Compound & Symmetry & System & Method & Remark & Result & expt. \\
\hline
VSn2S6 & - & sheet, +2% biaxial strain in its plane & MS2 & doubtful & vacuum work function 6.08 eV & - \\
Nb3Ga & Pm-3m & - & PBEsol & doubtful: the k-mesh, or the interpolation on it, may be too coarse & N(E) within ~0.2 eV of EF 1.125 states/eV per atom; mean Fermi velocity ⟨vF⟩ 3.374 10⁵ m/s & - \\
CaPbPI & Pmm2, orthorhombic & - & PBE0 & doubtful: the step to a band edge, which was taken from another method's bands, may not hold here & computed minimum direct energy gap 2.337 eV & - \\
Sb₂OS₂ & P4/nmm, tetragonal & - & PBE+D3(BJ) & - & volume per atom 19.6 Å³ per atom & Sb2OS2 (P-1): volume 21.36 Å³/atom (diffraction) \\